Ba₂V₃O₉ [P2₁, monoclinic], point defect Ti_V (site 3 of 3), 1/6 substitution
functional: r2SCAN+D3(BJ)
total spin magnetic moment of the cell: 1 Bohr magnetons
highest spin moment of any atom: 0.782 Bohr magnetons

LaRhNiSnSb [P4/nmm, tetragonal], (100) surface, d_slab = 4.4 Å
functional: r2SCAN
E_surf: 1.0 J m⁻²

NiAg₂Zn₅ [I4/mmm, tetragonal], (100) surface, d_slab = 6.0 Å
functional: GAM
vacuum work function: 4.3 eV

Zn₅SSe₂Te₂ [Cm, monoclinic]
functional: r2SCAN
remark: doubtful
harmonic average of the effective mass of holes over crystal directions: 0.284 m0

Cs₃GaF₆ [R3̄, rhombohedral]
functional: HISS+SOC
calculated E_g (direct): 9.332 eV

SrAuP [P6̄m2, hexagonal], (112̄0) surface, d_slab = 8.5 Å
functional: r2SCAN
calculated VBM–CBM gap: 0.3 eV

Y₃AuAl₃Ge₂ [P31m, trigonal], point defect Sr_Y, 1/9 substitution
functional: r2SCAN
lattice parameter a: 7.079 Å
c: 4.275 Å
avg. dopant–NN distance (15 neighbors): 3.345 Å
ΔV/V (per-atom volumes): 1.574 %

Si2C [I-4m2], As substituting for Si (next to 4 C), 1 in 20
functional: r2SCAN
DOS within ~0.4 eV of E_F: 0.145 states/eV per atom

SnGe₂SiSe₇S [P1, triclinic]
functional: HSE06
arithmetic mean of the Voigt and Reuss shear moduli: 12.11 GPa
E_VRH: 29.58 GPa
formation energy referenced to the P2 phases of SnGe₂SiSe₈ and SnGe₂SiS₈: -1.990 meV per atom
Voigt-Reuss-Hill Poisson ratio ν_VRH: 0.221
v_L (polycrystal): 2.837 km s⁻¹
transverse acoustic velocity v_T in polycrystalline form: 1.697 km s⁻¹

VPt3 [Pm-3m]
functional: SevenNet-l3i5 (machine-learned potential)
mean atomic volume: 15 Å^3/atom
experimental value: volume = 14.59 Å³/atom (diffraction)

InAlAsSb [Pmmn, orthorhombic], neutral point defect Al_Sb, 32-atom host supercell, chemical potentials taken from the elemental phases
functional: PBEsol
remark: doubtful
ΔE_f: 0.3 eV

CoNiTe₄ [C2/m, monoclinic]
functional: r2SCAN
remark: doubtful: it includes the strain energy of another functional's geometry
formation enthalpy: -0.2 eV atom⁻¹

HfSnSSe₃ [Pm, monoclinic], sheet, 2 layers thick
functional: r2SCAN+D3(BJ)
remark: doubtful: the gap is so narrow that the bands may be crossed or inverted
calculated VBM–CBM gap: 0.1 eV

Ce₂N₂Se [P3̄m1, trigonal], (112̄0) surface, d_slab = 3.9 Å
functional: rev-vdW-DF2
remark: doubtful: it includes the strain energy of another functional's geometry
E_surf: 1.2 J m⁻²

HfNbS2Te2 [P2/m]
functional: PBEsol
calculated VBM–CBM gap: 0.0 eV

Sc2Pd2Ga [Immm], (100) surface, 6.4 Å film
functional: AM05
DOS within ~0.2 eV of E_F: 0.827 states/eV per atom

TlCuF₃ [I4/mcm, tetragonal], neutral point defect V_Tl, 30-atom host supercell, chemical potentials taken from the elemental phases
functional: r2SCAN+SOC
remark: doubtful: it includes the strain energy of another functional's geometry
ΔE_f: 2.5 eV

GeSi11C2 [Cm]
functional: LDA
DOS within ~0.4 eV of E_F: 0.059 states/eV per atom

PbSnS₂, (10-10) film, approximately 8 Å thick, {211} in cubic notation, with mercury replacing the outermost lead
functional: mBEEF
E_vac − E_CBM: 4.5 eV

Pt₂Ag₃ [R3̄m, rhombohedral], (101̄1) surface, d_slab = 9.6 Å
functional: optB88-vdW
remark: doubtful: it includes the strain energy of another functional's geometry
E_surf: 1.5 J m⁻²

Zr₂CoNi₂PdGe₃ [Amm2, orthorhombic]
functional: PBEsol
formation enthalpy: -0.7 eV atom⁻¹

NaNiO₂ [Pmmn, orthorhombic]
functional: MS-B86bl
DOS within ~0.2 eV of E_F: 0.230 states/eV per atom

Co3CuAl4 [P4/mmm], (110) surface, 10.0 Å film
functional: HSE06
calculated VBM–CBM gap: 0.0 eV

Rh₂ZnIn₅ [P4₂/m, tetragonal], neutral point defect In_Zn, simulation box of 32 atoms
functional: HSE06
DOS within ~0.4 eV of E_F: 0.270 states/eV per atom

Co₂Ni₃Al₂ [C2/m, monoclinic], (100) surface, d_slab = 11.2 Å
functional: HISS
calculated VBM–CBM gap: 0.0 eV

TiRu3Al2 [P4/mmm]
functional: SevenNet-l3i5 (machine-learned potential)
lowest zone-centre optic mode frequency (negative when imaginary): 91.16 cm^-1

InSbTe₂ [R3m, rhombohedral], (112̄0) surface, d_slab = 10.7 Å
functional: r2SCAN
E_surf: 0.2 J m⁻²

EuHg₃, (0001) film, thickness ≈ 8 Å, Y substituted for the outermost Eu
functional: PBEsol
remark: doubtful
DOS within ~0.2 eV of E_F: 1.218 states/eV per atom

BiTe₂ [C2/m, monoclinic], point defect P_Te (site 3 of 4), 1/24 substitution
functional: HSE06+D3(BJ)
remark: doubtful: the cell isn't fully relaxed
ΔE_sub: 1.1 eV

CuZn₂P₂O₈ [P1̄, triclinic]
functional: SevenNet-0 (machine-learned potential)
lowest zone-centre optic mode frequency (negative when imaginary): 97.47 cm^-1

Hf₂Ti₄In₃ [C2/m, monoclinic], neutral point defect Hf_Ti (next to 1 Hf, 6 In and 5 Ti), simulation box of 27 atoms
functional: HISS
DOS within ~0.4 eV of E_F: 0.490 states/eV per atom

CaCoNi₂Ga₄ [R3̄m, rhombohedral], (112̄0) surface, d_slab = 8.0 Å
functional: r2SCAN
DOS within ~0.2 eV of E_F: 0.556 states/eV per atom